First-principles data

## ZrTi3O8 in I-42m
DFT (PBEsol) results
calculated band gap: 2.49 eV

## SiSn in R3m, +1.8% shear strain between [1-100] and [11-20]
GFN1-xTB (tight binding) results
energy relative to the unstrained cell: 0.508 meV/atom
shear stress: 0.346 GPa

## Nb2TiVO8 in Cm, -1.5% uniaxial strain along [010]
DFT (PBEsol) results
volume: 12.5 Å³/atom

## CoFe in Pm-3m, on the lattice of TiCo
PET-OMat-S (machine-learned potential) results
bulk modulus: 138 GPa
measured: unstrained CoFe (Pm-3m): bulk modulus 188 GPa (300 K)